r2SCAN predicts that Cs6RhPd23Te12 (cesium rhodium palladium telluride) [#8] has an atomic volume of 25 Å3/atom.
r2SCAN predicts that ordered Cs0.5Rb0.5Sc3Hf2N6 [#10] has an atomic volume of 13 Å3/atom.
r2SCAN predicts that CoN [F-43m] has an atomic volume of 10 Å3/atom.
r2SCAN+rVV10 gives cubic AsB an atomic volume of 14 Å3/atom. Experiment gives it a volume of 13.63 Å³/atom (diffraction).
r2SCAN predicts that Ti4Ir2N3 (titanium iridium nitride) [#166] has an atomic volume of 12 Å3/atom.
r2SCAN+rVV10 gives PbCdTeO6 [P-31c] an atomic volume of 13 Å3/atom.
r2SCAN predicts that ZrTe2 [Pnma] has an atomic volume of 30 Å3/atom.
HSE06 predicts that BiGaInLaO6 [#7] has an atomic volume of 13 Å3/atom.
r2SCAN predicts that ZnZr2N3 (zinc zirconium nitride) [#160] has an atomic volume of 12 Å3/atom.
r2SCAN+rVV10 gives Ca7Cd4Sb4Te5 [#166] an atomic volume of 30 Å3/atom.
r2SCAN predicts that Ba3Mo2O9 (barium molybdenum oxide) [#167] has an atomic volume of 15 Å3/atom.
r2SCAN predicts that AgAl2LiO8Zn4 [#14] has an atomic volume of 12 Å3/atom.
r2SCAN+U predicts that BCa7Fe8O48Te8 [#1] has an atomic volume of 13 Å3/atom.
r2SCAN gives NaTl3Cr2V2Cl12 [P1] an atomic volume of 26 Å3/atom.
r2SCAN+D4 gives BiSe [R3m] an atomic volume of 30 Å3/atom. Measurements on BiSe (Fm-3m) find a volume of 26.87 Å³/atom (diffraction).
r2SCAN predicts that Co2SbSeTe2 [#14] has an atomic volume of 20 Å3/atom.